Compound	Space group	Case	Functional	Remark	Maximum atom-resolved spin moment [μB]	expt.
Fe3Co2Al8	I-43m	-	PBE	-	1.780	-
Li4CuCoO4	P2/m, monoclinic	-	RPBE	-	1.028	-
Co2TiWO8	Amm2, orthorhombic	lattice fixed to that of Co2ZrWO8	PBE	-	2.661	-
NaMn6TlO12	P2, monoclinic	-	r²SCAN	-	3.750	-
MnSnTi2O6	R3	-	LDA	-	4.678	-
LuNiAl4	Cmcm, orthorhombic	-	PBE	-	0.000	-
VS	Cmcm	on the lattice of VSe	PBEsol	-	2.049	-
BaFeF4	Cmc21	spins alternating (001) planes	PBE+rVV10L+U	-	3.801	BaFeF4 (Cmc21): ordered moment 4.2 μB (for Fe)
Gd3YFe4O12	Pm, monoclinic	-	PBE+U	-	6.840	-
Co5B2Si	I4/mcm, tetragonal	-	PBE	-	0.840	-
ZrCoSb	F-43m, cubic	lattice fixed to that of ZrCoBi	PBE	-	0.000	-
RbVBr3	P63/mmc, hexagonal	-	r²SCAN	-	2.601	ordered moment 1.53 μB (for V, neutron diffraction)
CaCrBO4	Ccc2	-	r²SCAN	-	2.840	-
Cr3MnSi4	R3	-0.8% biaxial strain in the (0001) plane	PBE	doubtful	0.885	-
Lu4Co3Ga16	P4/mmm, tetragonal	-	PBE	-	0.000	-
Sr3Fe2VO8	P1, triclinic	-	PBE+U	-	4.260	-
MnO	I-4m2, tetragonal	-	PBEsol+U	-	4.410	MnO (Fm-3m): ordered moment 4.79 μB (for Mn)
GdO	R3m, rhombohedral	-	PBEsol	-	6.769	-
CoZn4O5	P3m1, trigonal	-	PBE+U	-	2.700	-
CaFeSi2O6	C2/c, monoclinic	-	RPBE	-	3.579	-
MnPS3	C2/m, monoclinic	(001) plane strained biaxially by +2.4%	PBE	-	4.125	unstrained MnPS3 (monoclinic layered, antiferromagnetic, C2/m): ordered moment 4.43 μB (for Mn, neutron powder diffraction)
Pb2FeTaO6	Fm-3m	-	r²SCAN	-	4.150	Pb2FeTaO6 (alloy, R3m): ordered moment 3.08 μB (for Fe, 10 K, neutron powder diffraction)
NaCu2NiF7	C2/c, monoclinic	-	PBE+U	-	1.820	-
LiMnBO3	P-6	-	PBE+U	-	4.620	-